| Compound | Space group | System | Functional | Mean atomic volume [A^3/atom] | experimental value |
|---|---|---|---|---|---|
| NiRh2YB | P4/mmm | -2% strain applied along the [100] axis | HSE06 | 14 | - |
| Sr4SbBr5 | C2/m | - | r2SCAN+D3(BJ)-ATM | 37 | - |
| LaKO2 | P63/mmc | - | SevenNet-0 (machine-learned potential) | 19 | LaKO2 (R-3m): volume 18.49 Å³/atom (diffraction) |
| Y6InBiO2 | Fm-3m | - | AM05 | 21 | - |
| ordered W0.8Mo0.2C | Amm2 | - | vdW-DF2 | 11 | - |
| TlLi3 | Fm-3m | -0.5% equibiaxial strain in (111) | PBEsol | 18 | unstrained TlLi3 (Fm-3m): volume 18.55 Å³/atom (diffraction) |
| ordered Hf1.5Ti0.5CGe | P3m1 | - | r2SCAN | 15 | - |
| Nb2CuS6 | P-1 | - | MACE-MPA-0 (machine-learned potential) | 22 | - |